DFT results

Within CHGNet 0.3.0 (machine-learned potential), F$_3$O$_3$Rb$_3$W (space group R3) is found to have a cell volume per atom of 20.1 A^3/atom.
InPSi (space group R3m) was studied in PET-MAD-S 1.6 (machine-learned potential), where its Hill shear modulus equals 37.12 GPa, its E$_{VRH}$ equals 94.70 GPa, its elastic tensor component C$_{11}$ equals 120.2 GPa, its elastic tensor component C$_{12}$ equals 48.74 GPa, its elastic tensor component C$_{13}$ equals 35.69 GPa and its elastic tensor component C$_{33}$ equals 153.2 GPa.
Nb4Mo (space group I4/m) (+0.5% biaxial strain in the (001) plane) was studied in GGA-PBEsol, where its cell volume per atom equals 17.1 A^3/atom.
Within LDA, Sc4CuPd3 (space group P4/mmm) is found to have a calculated energy band gap of 0.00 eV.
Au$_2$Nb$_3$ (space group I4/mmm) (-1.2% (001) biaxial strain) was studied in GGA-PBEsol, where its DOS within ~0.2 eV of E$_F$ equals 0.688 states/eV per atom, its energy difference ΔE with respect to the unstrained lattice equals 4.564 meV atom⁻¹ and its mean in-plane normal stress in the tension-positive convention equals -3.484 GPa.
Within HSE, Zr2MoAu (space group P4/mmm) is found to have a formation enthalpy of -0.35 eV atom⁻¹.
Within HSE, Pd$_4$SrZn (space group Cmmm) (remark: doubtful: the cell and its end members may not have kept one structure) is found to have a ΔE$_{mix}$ vs. P6/mmm SrZn$_5$ and P6/mmm SrPd$_5$ of -284.1 meV atom⁻¹.
CsCl-type SrTe was studied in HSE, where its cell volume per atom equals 33.6 A^3/atom.
KPo$_2$Sc (space group P6$_3$/mmc) was studied in HSE, where its calculated lowest direct band-gap energy E$_{dir}$ equals 1.960 eV.
As measured, Si0.5Ge0.5 (diamond-type random alloy, Fd-3m) has a highest zone-centre phonon of 490 cm⁻¹ (film, 300 K, Raman scattering). Within GGA-PBEsol, ordered Si$_{0.5}$Ge$_{0.5}$ (space group P$\bar{6}$m2) (remark: without LO-TO splitting) is found to have a maximum zone-center phonon frequency (no LO-TO splitting) of 461 cm-1.
Within GGA-PBEsol, AsGa$_5$NP$_3$ (space group Imm2) (remark: without LO-TO splitting) is found to have a maximum zone-center phonon frequency (no LO-TO splitting) of 449 cm-1.
Br$_3$MgPZn$_2$ (space group Pm) was studied in optPBE-vdW, where its formation enthalpy equals -1.04 eV atom⁻¹.
ordered Si$_{0.625}$Ge$_{0.375}$ (space group P1) was studied in GGA-PBEsol, where its lattice constant a equals 5.810 angstrom, its unit-cell parameter b equals 5.810 angstrom, its c-axis lattice parameter equals 5.811 angstrom, its volumetric mass density equals 3.933 g/cm3 and its mean nearest-neighbour distance equals 2.371 angstrom.
CF$_2$Sc$_2$ (space group P$\bar{3}$m1) was studied in LDA, where its lowest zone-center optical phonon frequency (negative if imaginary) equals 196.0 cm-1.
ordered BeSe$_{0.5}$Te$_{0.5}$ (space group I$\bar{4}$2d) was studied in GGA-PBEsol, where its Θ$_D$ (elastic) equals 382.3 K.
Cd$_2$SeTe$_2$Zn (space group I$\bar{4}$m2) (+1.2% shear, axes [001] and [100]) was studied in r²SCAN (remark: without LO-TO splitting), where its maximum zone-center phonon frequency (no LO-TO splitting) equals 185 cm-1.
Within r2SCAN+D3(BJ), AlAs$_3$BGa (space group P3m1) (external pressure of 2.5 GPa) is found to have a cell volume per atom of 19.1 A^3/atom.
As$_2$Ba$_4$BrH (space group R$\bar{3}$m) ((0001)-plane biaxial strain: +3%, cell clamped out of plane) was studied in r²SCAN, where its calculated lowest direct band-gap energy E$_{dir}$ equals 1.675 eV.
Within r²SCAN, LaS$_2$Sc (space group P4/mmm) is found to have a formation enthalpy of -2.12 eV atom⁻¹.
Within GGA-PBEsol, InN$_3$Sc$_2$ (space group P$\bar{3}$m1) (external pressure of 2 GPa) is found to have a lowest zone-center optical phonon frequency (negative if imaginary) of 123.1 cm-1, an isotropic average of the lattice thermal conductivity tensor at 300 K of 13.68 W m-1 K-1, a lattice thermal conductivity perpendicular to the c axis at 300 K of 15.33 W m-1 K-1, a κ$_L$ along the c axis at 300 K of 10.38 W m-1 K-1 and an average κ$_L$ at 300 K (isotopically pure) of 13.69 W m-1 K-1.
CaI$_6$In$_2$Mg (space group Pm) was studied in MVS (remark: doubtful), where its electron effective mass equals 0.56 m₀.
AgCuS$_4$SnZn (space group I$\bar{4}$) was studied in r²SCAN, where its cell volume per atom equals 21.3 A^3/atom.
Within PET-OMat-S+D3(BJ) (machine-learned potential), antiperovskite Ca$_3$OSn (space group Pm$\bar{3}$m) (remark: without LO-TO splitting) is found to have a maximum zone-center phonon frequency (no LO-TO splitting) of 303 cm-1.
Within PET-MAD-S 1.6 (machine-learned potential), As$_2$B$_2$GaSb (space group P3m1) (remark: without LO-TO splitting) is found to have a maximum zone-center phonon frequency (no LO-TO splitting) of 647 cm-1.